Benchmark for Nb5Ni4P4 (I4/m)

Lattice constant a: measured: 9.93 Å | calculated: PBE 9.99 Å
Lattice constant c: measured: 3.524 Å | calculated: PBE 3.534 Å